With DFT-PBEsol, we obtain for the point defect Zn_{In} in tetragonal InLiO (space group #123) (ε_biaxial = -1.5%, strain plane (001) in the ordered-cell basis, doping level 1/8) a lattice parameter a of 2.938 angstrom, a unit cell dimension c of 4.488 angstrom, a ⟨d⟩ from the doped site to its 2 NNs of 1.832 angstrom and a change in cell volume per atom of 0.360 %. As measured, CsCdF3 (Pm-3m) has a = 4.47 Å. Calculations on perovskite caesium cadmium fluoride with DFT-PBEsol yield a lattice parameter a of 4.457 angstrom. Calculations on Cl substituting for S (next to 2 Ga and 1 In) in InGaS2 (space group Pmn21) (1 in 16) with DFT-PBEsol yield a lattice parameter a of 3.812 angstrom, a unit-cell edge length b of 4.213 angstrom, a unit cell dimension c of 10.40 angstrom, a ⟨d⟩ from the doped site to its 3 NNs of 2.686 angstrom and a change in cell volume per atom of -2.271 %. With DFT-PBE, we obtain for orthorhombic GaAl (space group #39) a lattice parameter a of 4.593 angstrom, a unit-cell edge length b of 4.499 angstrom, a unit cell dimension c of 7.865 angstrom, a density of 3.952 g cm⁻³, a mean nearest-neighbour (NN) spacing of 2.547 angstrom and a shortest interatomic distance of 2.547 angstrom. With DFT-PBE, we obtain for SnGe5 (space group P3m1) a lattice parameter a of 4.184 angstrom and a unit cell dimension c of 10.27 angstrom. Calculations on Ag4Br3Cl (space group Pm-3m) with DFT-PBE yield a lattice parameter a of 5.789 angstrom. With DFT-r2SCAN, we obtain for the point defect Sn_{Sb} (site 1 of 2) in monoclinic GaAl₄As₃Sb₂ (space group #8) (substitution level 1/6) a lattice parameter a of 7.153 angstrom, a unit-cell edge length b of 4.146 angstrom, a unit cell dimension c of 17.30 angstrom, a ⟨d⟩ from the doped site to its 4 NNs of 2.608 angstrom and a change in cell volume per atom of -0.068 %. With DFT-PBE, we obtain for the point defect Sn_{Al} (next to 2 P and 2 Sb) in orthorhombic In₂Al₂AsPSb₂ (space group #25) (12.5% Sn doping) a lattice parameter a of 4.364 angstrom, a unit-cell edge length b of 4.373 angstrom, a unit cell dimension c of 12.32 angstrom, a ⟨d⟩ from the doped site to its 4 NNs of 2.789 angstrom and a change in cell volume per atom of 2.092 %. With DFT-PBEsol, we obtain for ZrPtSi2 (space group Pmc21) a lattice parameter a of 3.046 angstrom, a unit-cell edge length b of 6.922 angstrom, a unit cell dimension c of 6.145 angstrom, a density of 8.780 g cm⁻³, a mean nearest-neighbour (NN) spacing of 2.549 angstrom and a shortest interatomic distance of 2.458 angstrom. With DFT-PBEsol, we obtain for the point defect Mn_{Ta} in cubic TaMoCo₄ (space group #216) (substitution level 1/4) a lattice parameter a of 6.545 angstrom, a ⟨d⟩ from the doped site to its 16 NNs of 2.696 angstrom and a change in cell volume per atom of -1.617 %. With DFT-PBE, we obtain for the point defect Ge_{As} (site 2 of 2) in monoclinic Al₅PAs₄ (space group #8) (substitution level 1/12) a lattice parameter a of 6.959 angstrom, a unit-cell edge length b of 20.17 angstrom, a unit cell dimension c of 4.016 angstrom, a ⟨d⟩ from the doped site to its 4 NNs of 2.467 angstrom and a change in cell volume per atom of 0.339 %. Calculations on the point defect Sb_{Hf} in monoclinic Hf₂Sn₂S₇Te (space group #8) (substitution level 1/4) with DFT-r2SCAN yield a lattice parameter a of 12.88 angstrom, a unit-cell edge length b of 7.531 angstrom, a unit cell dimension c of 7.424 angstrom, a ⟨d⟩ from the doped site to its 5 NNs of 2.618 angstrom and a change in cell volume per atom of 0.698 %. With DFT-PBE, we obtain for the point defect Pt_{Ni} (site 2 of 3) in orthorhombic FeNiB (space group #38) (substitution level 1/8) a lattice parameter a of 4.268 angstrom, a unit-cell edge length b of 7.161 angstrom, a unit cell dimension c of 7.195 angstrom, a ⟨d⟩ from the doped site to its 15 NNs of 2.549 angstrom and a change in cell volume per atom of 2.841 %. Calculations on a sheet of H3OCl with DFT-PBE yield a lattice parameter a of 4.766 angstrom. Calculations on monoclinic Ge₂Si (space group #11) with DFT-PBE yield a lattice parameter a of 3.989 angstrom, a unit-cell edge length b of 6.578 angstrom and a unit cell dimension c of 10.53 angstrom. Experiment gives MoN (P63mc) a = 5.725, c = 5.608 Å (hexagonal, superstructure cell with doubled axes). Calculations on delta3-molybdenum mononitride with DFT-PBEsol yield a lattice parameter a of 5.680 angstrom and a unit cell dimension c of 5.615 angstrom. With DFT-PBE, we obtain for the point defect Cu_{Ni} in tetragonal lutetium nickel borocarbide (space group #139) (25% Cu doping) a lattice parameter a of 3.472 angstrom, a unit cell dimension c of 10.72 angstrom, a ⟨d⟩ from the doped site to its 4 NNs of 2.166 angstrom and a change in cell volume per atom of 1.638 %. Calculations on monoclinic AlBN₂ (space group #8) with DFT-PBE yield a lattice parameter a of 5.705 angstrom, a unit-cell edge length b of 2.723 angstrom, a unit cell dimension c of 4.849 angstrom and a β (conventional cell) of 103.7 degrees. With DFT-PBEsol, we obtain for a (001) film of nickel monogermanide (with a thickness of about 12 Å) a lattice parameter a of 3.429 angstrom, a unit-cell edge length b of 5.323 angstrom, a mean nearest-neighbour (NN) spacing of 2.329 angstrom and a vertical distance between the top and bottom atoms of 10.28 angstrom. Calculations on trigonal Ta₃Nb₅N₈ (space group #156) with DFT-PBEsol yield a lattice parameter a of 2.931 angstrom and a unit cell dimension c of 22.91 angstrom. Calculations on the point defect Li_{Fe} in bcc elemental iron (12.5% Li doping) with DFT-PBE yield a lattice parameter a of 2.834 angstrom, a ⟨d⟩ from the doped site to its 8 NNs of 2.454 angstrom and a change in cell volume per atom of 0.130 %. With DFT-PBE, we obtain for cubic Hf₄C₃N (space group #221) a lattice parameter a of 4.619 angstrom. Calculations on hexagonal magnesium tin nitride (space group #187) with DFT-PBEsol yield a lattice parameter a of 3.700 angstrom and a unit cell dimension c of 4.359 angstrom. In experiments on Co (Fm-3m), a = 3.554 Å (fcc, powder, in Co-W compact annealed at 800 C, X-ray diffraction) and the density is 8.8 g/cm³ (fcc, 298 K). With DFT-PBE, we obtain for cubic cobalt metal (space group #225) a lattice parameter a of 3.516 angstrom, a density of 9.006 g cm⁻³, a mean nearest-neighbour (NN) spacing of 2.486 angstrom and an average nearest-neighbor distance around Co (CN = 12) of 2.486 angstrom. Calculations on the point defect S_{N} (site 3 of 4) in trigonal WMoN₂ (space group #156) (-1.6% equibiaxial strain parallel to (0001), S doping level 25%) with DFT-PBE yield a lattice parameter a of 2.812 angstrom, a unit cell dimension c of 12.56 angstrom, a ⟨d⟩ from the doped site to its 6 NNs of 2.524 angstrom and a change in cell volume per atom of 8.012 %. Calculations on rhombohedral CoBi₂Se₄ (space group #166) with rev-vdW-DF2 yield a lattice parameter a of 3.942 angstrom, a unit cell dimension c of 37.84 angstrom, a density of 7.758 g cm⁻³, a mean nearest-neighbour (NN) spacing of 2.706 angstrom and an average interlayer distance d of 12.61 angstrom. Calculations on hexagonal Co₂PBr (space group #187) with DFT-PBE yield a lattice parameter a of 3.259 angstrom and a unit cell dimension c of 6.308 angstrom. With DFT-PBEsol, we obtain for RuNiAl2 (space group P4/mmm) a lattice parameter a of 2.975 angstrom, a unit cell dimension c of 5.685 angstrom, a density of 7.055 g cm⁻³, a mean nearest-neighbour (NN) spacing of 2.536 angstrom and a shortest interatomic distance of 2.534 angstrom. Calculations on monoclinic PtPdSe₄ (space group #14) with rev-vdW-DF2 yield a lattice parameter a of 5.923 angstrom and a unit cell dimension c of 5.789 angstrom. With rev-vdW-DF2, we obtain for GeSb2Te4 (space group R3m) a lattice parameter a of 4.282 angstrom and a unit cell dimension c of 41.19 angstrom. With DFT-PBEsol, we obtain for the point defect Ga_{Zn} in tetragonal MgZnTe₂ (space group #115) (substitution level 1/8) a lattice parameter a of 4.425 angstrom, a unit cell dimension c of 6.328 angstrom, a ⟨d⟩ from the doped site to its 4 NNs of 2.782 angstrom and a change in cell volume per atom of 1.234 %. Calculations on monoclinic InGaO₃ (space group #12) with DFT-PBEsol yield a lattice parameter a of 12.99 angstrom, a unit-cell edge length b of 3.232 angstrom, a unit cell dimension c of 6.014 angstrom, a density of 6.249 g cm⁻³, a mean nearest-neighbour (NN) spacing of 1.902 angstrom and a β (conventional cell) of 101.8 degrees.